1. aluminum tantalate (space group P-4m2): PBE cell volume per atom 10 Å3/atom [measured: AlTaO4 (C2/m): volume = 11.73 Å³/atom (diffraction)]
2. ordered AlP0.5As0.5 (space group R3m), pressurized to 6 GPa: GFN1-xTB (tight binding) cell volume per atom 20 Å3/atom